Simulation summary

As measured, AlN (F-43m) has a smallest direct gap of 5.93 eV (film, spectroscopic ellipsometry). As measured, AlN (phase not stated) has a density of 3.26 g/cm³ (298 K, hexagonal). When rock-salt aluminum nitride is calculated with HSE, the calculated minimum direct band gap is 7.35 eV, the volumetric mass density is 4.16 g/cm^3 and the E_hull (compound itself excluded from the hull) is 145 meV/atom.